First-principles data

At the HSE06 hybrid DFT level, Ca4GeS5 in Imm2 shows a volume of 22.8 Å³/atom.
At the r2SCAN meta-GGA level, NiAuSn2 in P63/mmc (spin-paired calculation) shows a density of 10.31 g/cm³, a cohesive energy of 3.82 eV/atom and a states at Fermi level of 0.361 per eV per atom.
According to r2SCAN+rVV10, ArHfCl3 in P63/mmc has a calculated band gap of 0.00 eV.
At the r2SCAN meta-GGA level, rhombohedral BiAlO3 in R3c shows a density of 8.47 g/cm³, an energy above competing phases of 53 meV/atom and a cohesive energy of 5.14 eV/atom. When BiAlO3 (R3c) is measured, the density is 8.201 g/cm³ (perovskite, from unit-cell volume).
At the r2SCAN+rVV10 level, Cs2MgH4 in Pnma shows a change of the mean refractive index with pressure of 34.79 10⁻³ per GPa, a largest stress-optic coefficient of 7.1 per TPa, a largest acousto-optic figure of merit for longitudinal sound of 16.81 10⁻¹⁵ s³/kg and a largest Brillouin figure n⁷p²/ρv of 191 10⁻⁹ m² s/kg.
According to r2SCAN+D4, ZrCl3 in P-1 has a volume of 25.4 Å³/atom. In experiments on ZrCl3 (C2/m), the volume is 40.84 Å³/atom (diffraction).
At the r2SCAN meta-GGA level, CsCl-type CsH in Pm-3m shows a mean electron effective mass of 0.55 m_e.
According to HSE06 with spin-orbit coupling, TaSeS2 in P21/m has a band gap by HSE06 with spin-orbit coupling of 0.05 eV, an inversion energy by HSE06 (negative if inverted) of 0.15 eV and a topological band gap by HSE06 of 0.00 eV.
According to HSE06 hybrid DFT, ZnGa2AsP2H3Se in P21 has a calculated band gap of 2.72 eV.
According to r2SCAN+rVV10, KAsO2 in Pbcm has a net magnetic moment of 0.00 μB/atom.
At the HSE06 hybrid DFT level, CuZnPS4 in I-4 shows a calculated least direct gap of 3.48 eV, a density of 3.35 g/cm³ and an energy above competing phases of -18 meV/atom.
According to HSE06 hybrid DFT, Li2TiWO6 in Pc has a calculated least direct gap of 3.70 eV and a calculated band gap with spin-orbit coupling of 3.69 eV.
At the r2SCAN+rVV10 with independent particles and HSE06's gap, where absorption reaches 1 per μm level, TaNbO2Cl4 in C2 (remark: by direct transitions alone, 0.33 eV above the indirect gap) shows a photon energy at which absorption reaches 1 per μm of 2.06 eV.
At the PBEsol, harmonic level, Tb2AgZn in P4/mmm shows a top of the phonon spectrum by PBEsol of 148 cm⁻¹, a most imaginary phonon (negative, or 0 if there is none) by PBEsol of 0 cm⁻¹, a lowest optical phonon at Γ (negative if imaginary) by PBEsol of 77 cm⁻¹, a mean frequency of Zn's vibrations by PBEsol of 111 cm⁻¹, a root-mean-square displacement of Zn along one axis at 298 K by PBEsol of 0.117 Å and a root-mean-square displacement of Zn along one axis at 0 K by PBEsol of 0.0511 Å.
At the r2SCAN meta-GGA level, LiCdSb in F-43m shows a density of 5.49 g/cm³, an energy above competing phases of 81 meV/atom and a cohesive energy of 2.13 eV/atom.
At the r2SCAN meta-GGA level, Zr2NCl2 in P-3m1 shows a density of 4.77 g/cm³, an energy above competing phases of -9 meV/atom and a states at Fermi level of 0.24 per eV per atom.